Calculated properties

compound; space group; case; functional; volume [Å³/atom]; experiment
Al5Mo; P-62m; -; DFT (PBEsol); 15.3; Al5Mo (R-3c): volume 15.47 Å³/atom (diffraction)
Pd2Au2Zn; I4/mmm; -; r2SCAN meta-GGA; 15.5; -
Ca3SiO; Imma; +2% biaxial strain in the (001) plane; HSE06 hybrid DFT; 21.5; unstrained Ca3SiO (Pnma): volume 20.98 Å³/atom (diffraction)
CCoN2; P63/mmc; under biaxial strain of -2% in the (0001) plane; PET-OMAD-S (machine-learned potential); 8.3; -
AlCNSi; P3m1; P = 4 GPa; PET-MAD-S 1.6 (machine-learned potential); 10.2; -
AlAsBa2O6; Fm-3m; -; SevenNet-0 (machine-learned potential); 12.5; -
CGaLa3; Pm-3m; -; DFT (PBEsol); 26.6; -
V2Mn; I4/mmm; -1% biaxial strain in the (110) plane; DFT (PBEsol); 11.8; -